Computed values

PbVO3 (P4mm), +1.5% biaxial strain in the (001) plane; r2SCAN meta-GGA; lattice constant a: 3.848 Å; lattice constant c: 4.583 Å; density: 7.491 g/cm³; mean distance to the nearest neighbour: 1.944 Å; shortest distance from O to its first shell of neighbours: 1.656 Å; longest distance from O to its first shell of neighbours: 1.998 Å [experimental value: unstrained PbVO3 (tetragonal, P4mm): a = 3.8, c = 4.67 Å]
Mg2Cd2CaZnS6 (No. 8); DFT (PBEsol); shear modulus (Hill average): 14.14 GPa; Young's modulus (Hill average): 39.16 GPa; Poisson's ratio (Hill average): 0.385; longitudinal speed of sound in a polycrystal: 4.776 km/s; transverse speed of sound in a polycrystal: 2.064 km/s
PbGeP2 (P3m1), on the lattice of PbSiP2; B3PW91 (remark: doubtful: the step to a band edge, which was taken from another method's bands, may not hold here); calculated band gap: 0.5 eV
Ga3PSb2 (No. 156); DFT-LDA; volume: 25 Å³ per atom
HfMoN2 (P-6m2), -4.5% biaxial strain in the (0001) plane; r2SCAN meta-GGA; density of states within about 0.2 eV of the Fermi level: 0.309 states/eV per atom; mean Fermi velocity: 5.135 10⁵ m/s; energy relative to the unstrained cell: 113.4 meV/atom; mean in-plane stress, positive in tension: -34.84 GPa
ordered Sn0.5Si0.5O2 (No. 5), under biaxial strain of -3% in the (001) plane, other dimensions fixed; MACE-MPA-0 (machine-learned potential); energy relative to the unstrained cell: 5.833 meV/atom; mean in-plane stress, positive in tension: -1.694 GPa
Ta2NbTiN4 (P3m1); PET-OMat-S (machine-learned potential); volume: 11 Å³ per atom
AgAl2Au (No. 65); DFT-LDA; lowest optical phonon at the zone centre (negative if imaginary): -93.83 cm⁻¹
Tl3AsSe2S (No. 8), (001) biaxial strain, ε = +2.25%; DFT (PBEsol) (remark: doubtful: the gap is so narrow that the bands may be inverted); hole mass (harmonic mean over directions): 0.284 m_e
Ru2NiAl3 (Pmmm); PET-OMat-S (machine-learned potential); formation energy: -0.7 eV per atom
low quartz (SiO2), (0001) biaxial strain, ε = -1%; PBE0@PBE; calculated smallest direct gap: 8.648 eV [experimental value: unstrained SiO2 (P42/mnm): optical gap = 8.75 eV (single crystal, 290 K, optical absorption threshold)]
Bi3Se4Br (No. 12), [010] axis strained uniaxially by -0.8%; DFT (PBEsol); energy relative to the unstrained cell: 0.364 meV/atom; uniaxial stress, positive in tension: -0.505 GPa
ordered Sn0.5Ge0.25Si0.25O2 (No. 35); SevenNet-0 (machine-learned potential); volume: 11 Å³ per atom
Eu2Fe15Ga2B3 (No. 166); PBE+U; formation energy: 0.0 eV per atom
ordered W0.5Mo0.5 (No. 74), relaxed from C2/m; PET-MAD-S 1.6 (machine-learned potential); energy relative to the Imma structure: 0.00 meV/atom
rock-salt BaO (No. 225); DFT (PBE); calculated band gap: 2.0 eV [experimental value: band gap = 3.8 eV]
PbCd2F6 (No. 139); DFT (PBE); volume: 15 Å³ per atom
CdZnSe2 (R3m), -1% biaxial strain in the (0001) plane; vdW-DF-cx; lowest optical phonon at the zone centre (negative if imaginary): 35.59 cm⁻¹
ordered Hf0.5Zr0.5GeO4 (No. 21); r2SCAN meta-GGA (remark: doubtful: it includes the strain energy of another functional's geometry); formation energy: -2.7 eV per atom
TiSSe (No. 156), fixed MoSSe cell; DFT-LDA; density of states within about 0.4 eV of the Fermi level: 0.548 states/eV per atom
BaPtCd (P-6m2); MACE-MPA-0 (machine-learned potential); lowest optical phonon at the zone centre (negative if imaginary): 54.37 cm⁻¹
PbZnO2 (No. 51), fixed SnZnO2 cell; rVV10; calculated band gap: 0.3 eV
FeS, sheet, -0.75% uniaxial strain in its plane, at right angles to a shortest lattice vector; DFT (PBEsol); density of states within about 0.2 eV of the Fermi level: 0.507 states/eV per atom; energy relative to the unstrained cell: 0.253 meV/atom; uniaxial stress, positive in tension: -0.295 N/m
ordered Zr0.5Ti0.5Si (No. 31); DFT (PBE); lattice constant a: 3.727 Å; lattice constant b: 6.772 Å; lattice constant c: 5.183 Å; density: 4.957 g/cm³; mean distance to the nearest neighbour: 2.545 Å; shortest distance from Si to its first shell of neighbours: 2.443 Å
InAs (No. 71); PET-MAD-S 1.6 (machine-learned potential); shear modulus (Hill average): 30.84 GPa; Young's modulus (Hill average): 79.40 GPa; Poisson's ratio (Hill average): 0.287; longitudinal speed of sound in a polycrystal: 3.883 km/s; transverse speed of sound in a polycrystal: 2.121 km/s; elastic Debye temperature: 247.7 K [experimental value: InAs (F-43m): shear modulus = 28 GPa, Young's modulus = 74 GPa, Poisson's ratio = 0.3, longitudinal speed of sound = 4.35 km/s, transverse speed of sound = 2.35 km/s; InAs (sphalerite, F-43m): Debye temperature = 249 K]
NaFeO2 (No. 12); HSE06 hybrid DFT; largest spin moment on one atom: 4.200 μB [experimental value: NaFeO2 (β, Pna21): ordered moment = 4.2 μB (for Fe, 290 K)]
ZrTaTi2Si4 (Cmmm), +1% uniaxial strain along [100]; PET-OMAD-S (machine-learned potential); volume: 15 Å³ per atom
TiSi (No. 65), under biaxial strain of +1.6% in the (010) plane, other dimensions fixed; DFT (PBEsol); lowest optical phonon at the zone centre (negative if imaginary): 141.7 cm⁻¹
vacancy-ordered double perovskite Cs2SnCl6 (Fm-3m), +2.4% biaxial strain in the (001) plane; r2SCANh; calculated band gap: 4.0 eV [experimental value: unstrained Cs2SnCl6 (vacancy-ordered double perovskite, Fm-3m): band gap = 3.9 eV]
LiH2OCl (No. 63), (100) biaxial strain, ε = +0.75%; r2SCAN meta-GGA; energy relative to the unstrained cell: 0.222 meV/atom; mean in-plane stress, positive in tension: 0.431 GPa
ordered Cd0.25Hg0.75Br2 (No. 111); PBE+D3(BJ); hole mass (harmonic mean over directions): 0.657 m_e
LiPdZn2 (No. 225), pressurized to 5 GPa; rev-vdW-DF2; density of states within about 0.2 eV of the Fermi level: 0.306 states/eV per atom; mean Fermi velocity: 10.48 10⁵ m/s; shear modulus (Hill average): 28.59 GPa; Young's modulus (Hill average): 79.31 GPa; elastic constant C11: 123.1 GPa; elastic constant C12: 114.2 GPa